compound	symmetry	case	method	remark	result	experiment
CrBaSb2	I4/mmm	uniaxial [001] strain of -1.5%	DFT-PBE	-	atomic volume 30.3 Å³/atom	-
C15 Al2Sc	-	+3% isotropic strain within the (001) plane	DFT (r2SCAN)	without LO-TO splitting	ω_max(Γ) 439 cm-1	-
NiSi3P4	I-42m	-	DFT-PBEsol	-	ΔE_f -0.28 eV/atom	-
AlB2-type tantalum diboride	P6/mmm	-	DFT (LDA)	-	density of states within about 0.2 eV of the Fermi energy 0.311 states/eV per atom; mean Fermi speed 9.205 10⁵ m/s	-
SnSi2Ge3	Cc	-	PBE+SOC	doubtful: it includes the strain energy of another functional's geometry	ΔE_f 0.07 eV/atom	-
PtTaS4	P2/m	-	r2SCAN+D3(BJ)	-	smallest first-neighbour distance of platinum 2.419 angstrom; longest Pt bond length in the first coordination shell 2.421 angstrom	-
bismuth(III) telluride	R-3m	-	rev-vdW-DF2	-	lowest optical phonon frequency at Γ (imaginary shown as negative) 40.78 cm-1	-
Al2GaBAs4	P-42m	+2.4% biaxial strain in the (001) plane, other dimensions held	DFT (LDA)	-	conduction-band effective mass 0.22 m₀	-
ordered Ga0.5Al0.5N	P3m1	ordered P3m1 structure with 50% unlike-atom pairs	DFT-PBEsol	-	length of lattice vector a 3.148 angstrom; cell parameter along the c axis 15.30 angstrom; ρ_calc 4.733 g/cm3; mean nearest-neighbour (NN) spacing 1.909 angstrom	-
Cu3Sr2O5	Immm	-2% isotropic strain within the (100) plane	DFT-PBEsol	-	atomic volume 12.0 Å³/atom	-
L10 PtZn	P4/mmm	-	MACE-MPA-0 (machine-learned potential)	-	lowest optical phonon frequency at Γ (imaginary shown as negative) 136.3 cm-1	-
zinc-blende boron monophosphide	F-43m	uniaxial [111] strain of -1.5%	HSE06@PBE	-	theoretical smallest direct gap 4.144 eV	BP (F-43m): smallest direct gap 4.25 eV (film, photo- and electroreflectance)